First-principles data

| formula | space group | system | method | remark | result | experimental value |
|---|---|---|---|---|---|---|
| MoReS4 | - | 2D form | DFT (PBE) | - | DOS near EF (about ±0.2 eV) 0.549 states/eV per atom | - |
| HfTa2ZrSi4 | Pmm2 | biaxial ε∥ = +1%, (001) plane | r2SCAN meta-GGA | - | distance from hafnium to the furthest atom in its first coordination sphere 3.071 Å; lattice strain Δd/d0 of the (001) planes -1.348 % | - |
| AuSn3 | Fm-3m | - | PBE+D3(BJ) | - | volume 23.9 Å³ per atom | - |
| ScMn4Al8 | I4/mmm | uniaxial [100] strain of +1.5% | DFT (PBEsol) | - | cell parameter along the c axis 4.857 Å; density 4.350 g/cm3; mean nearest-neighbor separation 2.545 Å; minimum first-shell coordination distance d_min of Al 2.492 Å; distance from aluminum to the furthest atom in its first coordination sphere 3.141 Å; average transverse strain -0.265 % | unstrained ScMn4Al8 (I4/mmm): a = 8.773, c = 5.063 Å (diffraction) |
| ordered Ge0.25Si0.75O2 | C2 | - | optB88-vdW | - | hole eff. mass (directional harmonic avg.) 2.165 m0 | - |
| HfNbTi2Si4 | Pmmm | +2% biaxial (001) strain at constant perpendicular cell length | DFT (PBEsol) | - | DOS near EF (about ±0.2 eV) 0.592 states/eV per atom; average in-plane stress (tensile positive) 5.293 GPa | - |
| LiCaAlF6 (LiCAF) | - | - | PET-MAD-S 1.6+D3(BJ) (machine-learned potential) | - | enthalpy of formation -3.91 eV/atom | - |
| cubic BaSnO3 | Pm-3m | initial space group: Pm-3m | DFT (PBEsol) | - | lattice parameter a 4.135 Å; density 7.141 g/cm3; mean nearest-neighbor separation 2.239 Å; closest interatomic contact involving tin 2.067 Å | a = 4.112 Å (cubic perovskite), density = 7.23 g/cm³ (cubic perovskite, calculated from measured lattice constant) |
| WNbS3Se | P3m1 | - | PBE+D3(BJ) | - | density 6.720 g/cm3; mean nearest-neighbor separation 2.457 Å; lattice parameter a 3.260 Å; cell parameter along the c axis 12.13 Å; average distance from the Nb site to its 6 nearest neighbors 2.457 Å | - |
| WVO4 | Pmn2_1 | biaxial ε∥ = +1.5%, (010) plane | rSCAN | - | DOS near EF (about ±0.4 eV) 0.350 states/eV per atom; spin polarisation near the Fermi level 49.30 %; max. atomic spin moment ms 1.687 μ_B | - |
| tetragonal perovskite BaTiO3 | - | - | B3LYP | - | computed electronic band gap 3.52 eV | band gap = 3.2 eV (tetragonal) |
| WN | P63mc | -1.2% biaxial strain in the (0001) plane | DFT (PBE) | - | DOS near EF (about ±0.2 eV) 0.675 states/eV per atom; average vF 3.984 10⁵ m/s; strain energy per atom 5.047 meV per atom; average in-plane stress (tensile positive) -5.560 GPa | - |
| lithium niobate-type TiFeO3 | - | biaxial ε∥ = -0.5%, (0001) plane | DFT (PBE) | - | lattice parameter a 5.089 Å; cell parameter along the c axis 13.89 Å; density 4.853 g/cm3; mean nearest-neighbor separation 1.937 Å; minimum first-shell coordination distance d_min of Ti 1.909 Å; distance from titanium to the furthest atom in its first coordination sphere 2.121 Å | unstrained TiFeO3 (LiNbO3-type, R3c): a = 5.124, c = 13.733 Å (natural grains in shocked meteorite, electron diffraction); unstrained TiFeO3 (wangdaodeite (LiNbO3 type), R3c): density = 4.9 g/cm³ |
| Ba2HgSnH8 | P4mm | - | revPBE | - | DOS near EF (about ±0.4 eV) 0.095 states/eV per atom | - |
| CdCuSSe | Pmm2 | - | DFT (PBEsol) | - | DOS near EF (about ±0.2 eV) 0.684 states/eV per atom; average vF 3.314 10⁵ m/s | - |
| Cd2ZnTe3 | Imm2 | biaxial ε∥ = -1%, (010) plane | DFT (PBEsol) | - | volume 31.6 Å³ per atom | - |
| 10H-ZnS | - | uniaxial [0001] strain of +4.5% | HSE06@PBE | - | computed minimum direct energy gap 2.879 eV | unstrained ZnS (β, F-43m): band gap = 3.6 eV (0 K) |
| WMo2 | Fmmm | - | DFT (PBE) | - | DOS near EF (about ±0.2 eV) 0.581 states/eV per atom; average vF 7.105 10⁵ m/s | - |
| PdNiGeSi | Pm | biaxial ε∥ = +3%, (001) plane | r2SCAN meta-GGA | - | DOS near EF (about ±0.2 eV) 0.243 states/eV per atom | - |
| CdHgSSe | P3m1 | - | r2SCAN+D3(BJ) | - | volume 27.1 Å³ per atom | - |
| Au3Si | Fm-3m | - | WC | - | DOS near EF (about ±0.2 eV) 0.184 states/eV per atom; average vF 11.62 10⁵ m/s | - |
| HfRh3 | Pm-3m | -3.6% biaxial strain in the (001) plane, other dimensions held | rev-vdW-DF2 | - | DOS near EF (about ±0.2 eV) 0.813 states/eV per atom; average vF 4.656 10⁵ m/s; strain energy per atom 70.66 meV per atom; average in-plane stress (tensile positive) -22.81 GPa | - |
| Fe2Co3Ni | P3m1 | - | DFT (PBE) | - | volume 11.3 Å³ per atom | - |
| BeSc2P2Te | P-6m2 | on the lattice of BeSc2P2Se | PET-OMat-S (machine-learned potential) | without LO-TO splitting | ω_max(Γ) 962 cm-1 | - |